{"compound": "Rb2Cd2OSe2", "space_group": "C2/m", "method": "mBEEF", "volume [Å³ per atom]": 28.2}
{"compound": "Ta3Mo2", "space_group": "R-3m, #166", "method": "r2SCAN", "volume [Å³ per atom]": 16.9}
{"compound": "CdZnGeO4", "space_group": "Pmc2_1, #26", "method": "PBEsol", "volume [Å³ per atom]": 11.8}
{"compound": "Y3SeS2", "space_group": "P-3m1, #164", "method": "HSE06", "volume [Å³ per atom]": 21.8}
{"compound": "ordered Mg0.2Cd0.8Se", "space_group": "I-4, #82", "method": "PBEsol", "volume [Å³ per atom]": 27.7}
{"compound": "Mg2Hg2ZnTe5", "space_group": "R3m", "method": "r2SCAN", "volume [Å³ per atom]": 33.4}
{"compound": "AlInWO6", "space_group": "P312", "system": "+2% biaxial strain in the (10-10) plane", "method": "r2SCAN", "volume [Å³ per atom]": 10.8}
{"compound": "SrAg4In", "space_group": "F-43m, #216", "method": "PBEsol", "volume [Å³ per atom]": 20.7}
{"compound": "BaCa2Si6", "space_group": "R-3, #148", "method": "PBEsol", "volume [Å³ per atom]": 22.3}
{"compound": "AgCr4NiSe8", "space_group": "F-43m, #216", "method": "PET-OMat-S (machine-learned potential)", "volume [Å³ per atom]": 20.7}
{"compound": "ordered IrGa0.5Al0.5", "space_group": "P4/mmm, #123", "method": "PBEsol", "volume [Å³ per atom]": 13.6}
{"compound": "B2NP", "space_group": "P-4m2, #115", "system": "+2.4% isotropic strain within the (001) plane", "method": "PET-OMat-S (machine-learned potential)", "volume [Å³ per atom]": 9.1}
{"compound": "Mg2CdHgS2Se2", "space_group": "Pmm2", "method": "PET-MAD-S 1.6 (machine-learned potential)", "volume [Å³ per atom]": 25.9}
{"compound": "ordered In0.5Al0.5P0.75As0.25", "space_group": "R3m, #160", "system": "+1.5% isotropic strain within the (0001) plane", "method": "optB86b-vdW", "volume [Å³ per atom]": 24.4}
{"compound": "Mg4RhCd", "space_group": "P4/mmm, #123", "method": "SCAN+rVV10", "volume [Å³ per atom]": 18.4}
{"compound": "MgZn2S3", "space_group": "P3m1, #156", "system": "P = 2 GPa", "method": "r²SCAN-L", "volume [Å³ per atom]": 20.0}
{"compound": "Mg4SiSn", "space_group": "P4/mmm", "method": "rVV10", "volume [Å³ per atom]": 24.0}
{"compound": "CsScS2", "space_group": "P6_3/mmc, #194", "method": "PBEsol", "volume [Å³ per atom]": 24.7}
{"compound": "Na2NiBr5", "space_group": "I4mm, #107", "method": "SevenNet-l3i5 (machine-learned potential)", "remark": "doubtful: it relaxed to a cell whose proportions differ from the given one's by over 8%", "volume [Å³ per atom]": 31.7}
{"compound": "Zr4AuGe", "space_group": "I422, #97", "method": "r²SCAN+SOC", "volume [Å³ per atom]": 20.6}
{"compound": "zinc monoxide (ZnO)", "space_group": "P3m1, #156", "experimental value": "ZnO (P63mc): volume 11.80 Å³/atom (diffraction)", "method": "PBEsol", "volume [Å³ per atom]": 11.8}
{"compound": "Zr4RhCu", "space_group": "Cmmm, #65", "method": "HISS", "volume [Å³ per atom]": 19.3}
{"compound": "Li3Zr3Pd2PtGa3", "space_group": "Imm2, #44", "method": "PET-OMat-S+D3(BJ) (machine-learned potential)", "volume [Å³ per atom]": 15.3}
{"compound": "aluminium orthovanadate (AlVO4)", "space_group": "P2/c, #13", "method": "PBEsol", "volume [Å³ per atom]": 9.1}
{"compound": "ordered In0.25Al0.75Sb", "space_group": "I-42m, #121", "system": "+1% isotropic strain within the (100) plane", "method": "PET-OMAD-S (machine-learned potential)", "volume [Å³ per atom]": 30.6}
{"compound": "HfWO5", "space_group": "Amm2, #38", "method": "HISS", "volume [Å³ per atom]": 13.9}
{"compound": "ordered Cd0.25Zn0.75S", "space_group": "R3m, #160", "system": "P = 3 GPa", "method": "Stillinger-Weber (force field)", "volume [Å³ per atom]": 20.2}
{"compound": "Ti2Sn3S7Se3", "space_group": "P3m1, #156", "method": "HSE06+D3(BJ)", "volume [Å³ per atom]": 21.1}
{"compound": "orthorhombic divanadium pentoxide", "space_group": "Pmmn, #59", "system": "-1.5% isotropic strain within the (100) plane", "experimental value": "unstrained V2O5 (Pmmn): volume 12.91 Å³/atom (diffraction)", "method": "LDA", "remark": "doubtful: it relaxed to a cell whose proportions differ from the given one's by over 8%", "volume [Å³ per atom]": 11.4}
{"compound": "CuBC4N4", "space_group": "P-43m", "system": "-2.4% biaxial strain in the (111) plane", "method": "LDA", "volume [Å³ per atom]": 14.8}
{"compound": "InB3P3As", "space_group": "P3m1", "method": "HISS", "volume [Å³ per atom]": 15.2}
{"compound": "FrKBr2", "space_group": "R-3m, #166", "method": "r2SCAN", "volume [Å³ per atom]": 43.4}